Computed values

compound & symmetry & functional & Debye temperature [K] & experiment \\
\hline
full-Heusler Ni2ZrSn & - & B3LYP & 314 & Debye temperature 318 K (calorimetric, low-temperature specific heat) \\
Yb & Fm-3m, no. 225 & HSE06+D3 & 128 & Yb (α, P63/mmc): Debye temperature 118 K (from elastic constants, at 0 K) \\